When B-Ta2O5 in C2/c is calculated with HSE06 hybrid DFT, the calculated smallest direct band-gap energy Eg,dir is 4.94 eV and the calculated Eg (with SOC) is 4.70 eV. Experiment gives Ta2O5 (Amm2) a band gap of 4.0 eV (powder, diffuse reflectance). Experiment gives Ta2O5 (phase not stated) a band gap of 3.85 eV (crystalline).
When zinc metagermanate in No. 62 is calculated with HSE06 hybrid DFT, the calculated smallest direct band-gap energy Eg,dir is 4.01 eV, the calculated Eg (with SOC) is 4.01 eV, the density is 6.68 g/cm^3 and the energy above the convex hull of competing phases is 131 meV atom⁻¹.
When CaGd2Te4 in No. 10 is calculated with HSE06 hybrid DFT, the calculated smallest direct band-gap energy Eg,dir is 1.22 eV and the calculated Eg (with SOC) is 0.95 eV.
We ran r2SCAN meta-GGA on Mg3Ni2O6 in C2/m and found that its calculated smallest direct band-gap energy Eg,dir is 0.32 eV.
We ran HSE06 hybrid DFT on lead metagermanate in No. 148 and found that its calculated smallest direct band-gap energy Eg,dir is 4.09 eV.
We ran HSE06 hybrid DFT on Si2TeS2 in Cc and found that its calculated smallest direct band-gap energy Eg,dir is 2.54 eV.
We ran HSE06 hybrid DFT on KInTe2 in No. 122 and found that its calculated smallest direct band-gap energy Eg,dir is 1.86 eV and its calculated Eg (with SOC) is 1.72 eV.
When MgAl2S4 in Pnma is calculated with HSE06 hybrid DFT, the calculated smallest direct band-gap energy Eg,dir is 4.07 eV. Measurements on it find a band gap of 4.14 eV (single crystal, 300 K, optical energy gap).
We ran HSE06 hybrid DFT on alpha-zinc diphosphide in No. 96 and found that its calculated smallest direct band-gap energy Eg,dir is 2.26 eV. As measured, it has a smallest direct gap of 2.46 eV (at an unstated temperature).
We ran HSE06 hybrid DFT on chalcopyrite MgSiAs2 in I-42d and found that its calculated smallest direct band-gap energy Eg,dir is 1.78 eV. In the lab, it shows an optical gap of 1.83 eV (at an unstated temperature).
We ran HSE06 hybrid DFT on Li2CdSnS4 in Pmn21 and found that its calculated smallest direct band-gap energy Eg,dir is 3.07 eV. In experiments on it, the band gap is 3.26 eV (orthorhombic).
We ran HSE06 hybrid DFT on Ba3Fe3TaSi2O14 in No. 150 and found that its calculated smallest direct band-gap energy Eg,dir is 4.30 eV.